Computed values

Compound & Space group & System & Method & Remark & Result & experimental value \\
\hline
MnCl$_2$ & P-3m1 & - & DFT (LDA) & not the ground state & mean atomic volume 20.5 A^3/atom & - \\
WS$_2$ & R-3m & - & r2SCAN+rVV10 & doubtful: it includes the strain energy of another functional's geometry & formation energy -0.65 eV per atom & WS2 (P63/mmc): formation enthalpy = -259.41 kJ/mol, or -0.89619 eV/atom (298 K) \\
Ga$_2$AlP$_3$ & P6$_3$mc & - & PBE+D3(BJ) & - & direction-averaged hole mass m$_h$ (harmonic mean) 0.293 mₑ & - \\
GaAlO$_3$ & R-3 & (0001) biaxial strain, ε$_∥$ = +1.6%, ε$_⊥$ = 0 & PET-MAD-S 1.6+D3(BJ) (machine-learned potential) & - & minimum optical phonon frequency ω$_{min}$ at the Γ point (imaginary modes negative) 176.2 cm-1 & - \\
Si2CGe & Cm & - & DFT-PBEsol & - & minimum first-shell distance around Ge 2.276 Å; longest Ge bond length in the first coordination shell 2.394 Å & - \\
InGa$_4$YN$_6$ & P3m1 & (0001) plane strained biaxially by -0.5% & DFT-PBEsol & - & electron band mass 0.15 mₑ & - \\
ordered AlP$_{0.2}$As$_{0.8}$ & R3m & - & PET-MAD-S 1.6 (machine-learned potential) & - & incompressibility 70 GPa & - \\
ordered Zr$_{0.25}$Ti$_{0.75}$O$_2$ & C222 & ε_[001] = +1%, uniaxial & GFN1-xTB (tight binding) & doubtful & electron band mass 1.27 mₑ & - \\
In$_4$GaAlAs$_6$ & P3m1 & - & DFT (LDA) & doubtful & Hill-averaged shear modulus G$_H$ 26.29 GPa; E$_{Hill}$ 69.34 GPa; C$_{11}$ 99.41 GPa; C$_{12}$ 54.17 GPa; C$_{13}$ 36.14 GPa; C$_{33}$ 121.6 GPa & - \\
CoTe$_2$ & - & two-dimensional (2D) nanosheet, biaxial in-plane strain ε = -1% & DFT-PBE & - & electronic DOS in a window of about ±0.2 eV centered on the Fermi energy 0.607 states/eV per atom; E$_{strain}$ 1.912 meV/atom; average in-plane stress σ$_{2D}$ (+ tensile, − compressive) -0.751 N/m & - \\
ordered In$_{0.25}$Ga$_{0.25}$Al$_{0.5}$P & R3m & (0001) plane strained biaxially by -2% & PET-OMAD-S (machine-learned potential) & - & minimum optical phonon frequency ω$_{min}$ at the Γ point (imaginary modes negative) 48.56 cm-1 & - \\
InAs & Fm-3m & at the lattice parameters of InSb & RPBE & - & theoretical band gap E$_g$ 0.00 eV & unstrained InAs (zinc blende, F-43m): band gap = 0.42 eV \\
ZrNbBSi & R3m & - & PET-OMat-S (machine-learned potential) & - & minimum optical phonon frequency ω$_{min}$ at the Γ point (imaginary modes negative) 170.2 cm-1 & - \\
fcc Ir & Fm-3m & at 4.5 GPa & revTPSS & - & electronic DOS in a window of about ±0.2 eV centered on the Fermi energy 0.895 states/eV per atom; average electron speed at the Fermi level 8.007 10⁵ m/s; polarization-averaged intraband plasma energy 10.78 eV; (ρλ)_avg over directions 3.679 10⁻¹⁶ Ω m² & Ir (Fm-3m): product of resistivity and mean free path = 3.8 10⁻¹⁶ Ω m² (film, 295 K, by Fuchs' model, Fuchs-Sondheimer fit of resistivity against thickness) \\
Pt2GeSi & Pmn21 & - & DFT (LDA) & - & electronic DOS in a window of about ±0.2 eV centered on the Fermi energy 0.236 states/eV per atom & - \\
ordered W$_{0.5}$Mo$_{0.5}$SSe & P-6m2 & ε_[1-100] = +0.75%, uniaxial & PBE+D3(BJ) & - & minimum optical phonon frequency ω$_{min}$ at the Γ point (imaginary modes negative) 29.11 cm-1 & - \\
ordered Ga$_{0.5}$Al$_{0.5}$P$_{0.5}$Sb$_{0.5}$ & Pmm2 & - & DFT-PBE & doubtful: the gap is so narrow that the bands may be inverted & electron band mass 0.15 mₑ & - \\
Sr$_2$CrOF$_6$ & Cc & - & PBE+U & - & cell parameter a 11.07 Å; cell length b 8.889 Å; c-axis lattice parameter 6.866 Å; conventional-cell β 125.0 degrees & - \\
TaOS & Pmn21 & - & DFT-PBEsol & - & mean atomic volume 15.3 A^3/atom & - \\
L12 Pt$_3$Mn & - & - & DFT-PBEsol & - & electronic DOS in a window of about ±0.2 eV centered on the Fermi energy 0.812 states/eV per atom; spin polarization ratio near the Fermi energy 21.75 %; highest spin magnetic moment among all atomic sites 3.890 μB & ordered moment = 3.6 μB (Cu3Au type, for Mn, 77 K, atomically ordered) \\
ordered RbO$_3$I$_{0.5}$Br$_{0.5}$ & Cm & at the lattice parameters of Cs$_2$O$_6$IBr & DFT-PBEsol & without LO-TO splitting & highest phonon wavenumber at q = 0 (without LO–TO splitting) 782 cm-1 & - \\
BaSrHfSnO6 & F-43m & - & DFT-PBEsol & - & formation energy -2.89 eV per atom & - \\
YScAl$_2$O$_6$ & I-42m & - & DFT-r2SCAN & - & electron band mass 1.06 mₑ & - \\
MnBr2 & C2/m & +1.6% biaxial strain in the (001) plane & r2SCAN+rVV10 & doubtful & direction-averaged hole mass m$_h$ (harmonic mean) 1.386 mₑ & - \\
AuCuBr$_2$ & P-4m2 & at the lattice parameters of AgCuBr$_2$ & PBE+D3(BJ) & - & ⟨d$_{NN}$⟩ 2.685 Å; average distance from the Au site to its 8 nearest neighbors 2.770 Å & - \\
LaB$_2$C$_2$ & P4/mbm & - & DFT-PBEsol & - & mean atomic volume 11.3 A^3/atom & volume = 11.55 Å³/atom (diffraction) \\
MgSn$_2$O$_4$ & Imma & - & DFT-r2SCAN & - & theoretical minimum direct band gap 1.773 eV & - \\
Sn3Ge2SiN8 & Pm & - & HSE06@PBE & - & theoretical band gap E$_g$ 2.32 eV & - \\
BaMgAs & I4/mmm & - & SevenNet-l3i5 (machine-learned potential) & - & minimum optical phonon frequency ω$_{min}$ at the Γ point (imaginary modes negative) -98.49 cm-1 & - \\
VSnSe4 & P-3m1 & - & PBE+D3(BJ) & - & magnetization M 0.18 Bohr magnetons per atom & - \\
Cu$_3$Se$_2$ & P4mm & - & DFT (LDA) & - & electronic DOS in a window of about ±0.2 eV centered on the Fermi energy 0.502 states/eV per atom & - \\
rocksalt ZrN & Fm-3m & - & PET-OMAD-S (machine-learned potential) & - & ΔE relative to the NiAs-type structure -372.9 meV/atom & - \\